Calculated properties

tetragonal Pb<sub>2</sub>CrTiO<sub>6</sub> (I4mm, #107) was studied in r²SCAN, where its largest atomic moment equals 1.51 μB, its magnetisation equals 0.00 T and its lead of parallel spins over the best other order equals -2 meV per magnetic atom.
Within r²SCAN, BaRhF6 (R-3m) (remark: the magnetic order is undecided) is found to have a largest atomic moment of 0.58 μB, a magnetisation of 0.10 T and a lead of parallel spins over the best other order of 1 meV per magnetic atom.
cubic Mn<sub>2</sub>MoAl (Fm-3m, #225) was studied in r²SCAN, where its largest atomic moment equals 3.39 μB, its magnetisation equals 1.07 T, its size of the spin polarisation at Fermi level equals 15 % and its lead of parallel spins over the best other order equals 108 meV per magnetic atom.
rhombohedral LiRh<sub>3</sub>NbO<sub>8</sub> (R-3m, #166) was studied in r²SCAN (remark: the magnetic order is undecided), where its largest atomic moment equals 0.17 μB, its magnetisation equals 0.08 T, its size of the spin polarisation at Fermi level equals 81 % and its lead of parallel spins over the best other order equals 0.0 meV per magnetic atom.
Within r²SCAN, orthorhombic molybdenum iron boride (Mo<sub>2</sub>FeB<sub>2</sub>) (Pbam, #55) is found to have a largest atomic moment of 2.59 μB, a magnetisation of 0.00 T, a size of the spin polarisation at Fermi level of 0.0 % and a lead of parallel spins over the best other order of -65 meV per magnetic atom.
Within r²SCAN, monoclinic MgCdV<sub>2</sub>O<sub>6</sub> (P2<sub>1</sub>/m, #11) is found to have a largest atomic moment of 0.71 μB, a magnetisation of 0.19 T and a lead of parallel spins over the best other order of 1 meV per magnetic atom.
Within PBE, orthorhombic CrRuAs (Pnma, #62) is found to have a largest atomic moment of 2.79 μB, a magnetisation of 0.00 T, a size of the spin polarisation at Fermi level of 0.0 % and a lead of parallel spins over the best other order of -180 meV per magnetic atom.
rhombohedral Mn<sub>2</sub>Mo<sub>3</sub>O<sub>8</sub> (R3m, #160) was studied in r2SCAN+U+rVV10, where its largest atomic moment equals 4.17 μB, its magnetisation equals 0.00 T and its lead of parallel spins over the best other order equals -23 meV per magnetic atom. Experiment gives Mn2Mo3O8 (P63mc) an ordered moment of 4.2 μB (for Mn, 2 K, neutron powder diffraction).
Within r2SCAN+rVV10, orthorhombic CaV<sub>3</sub>Sb<sub>4</sub> (Fmmm, #69) is found to have a largest atomic moment of 1.67 μB, a magnetisation of 0.11 T, a size of the spin polarisation at Fermi level of 5 % and a lead of parallel spins over the best other order of -77 meV per magnetic atom.
Within r²SCAN, CsNp2O7 (P4mm) is found to have a largest atomic moment of 0.98 μB, a magnetisation of 0.00 T and a lead of parallel spins over the best other order of -21 meV per magnetic atom.
Within PBEsol, rhombohedral Cs<sub>3</sub>Cr<sub>2</sub>F<sub>12</sub> (R3m, #160) (remark: the magnetic order is undecided) is found to have a largest atomic moment of 1.27 μB, a magnetisation of 0.10 T, a size of the spin polarisation at Fermi level of 100 % and a lead of parallel spins over the best other order of 4 meV per magnetic atom.
orthorhombic RbCuNiF<sub>6</sub> (Imma, #74) was studied in r²SCAN, where its largest atomic moment equals 1.42 μB, its magnetisation equals 0.00 T, its size of the spin polarisation at Fermi level equals 99 % and its lead of parallel spins over the best other order equals -76 meV per magnetic atom.
Within r²SCAN, CeCo3Ni2 (P6/mmm, No. 191) is found to have a largest atomic moment of 1.75 μB, a magnetisation of 0.60 T and a size of the spin polarisation at Fermi level of 66 %.
orthorhombic CsMnFeF<sub>6</sub> (Imma, #74) was studied in r2SCAN+U, where its largest atomic moment equals 4.18 μB, its magnetisation equals 0.00 T and its lead of parallel spins over the best other order equals -75 meV per magnetic atom.
Within r²SCAN, Cs2CoMnO4 (I-4) is found to have a largest atomic moment of 3.18 μB, a magnetisation of 0.00 T and a lead of parallel spins over the best other order of -314 meV per magnetic atom.
Within r2SCAN+U, rhombohedral LiMn<sub>2</sub>VO<sub>6</sub> (R3, #146) is found to have a largest atomic moment of 2.92 μB, a magnetisation of 0.99 T and a lead of parallel spins over the best other order of 33 meV per magnetic atom.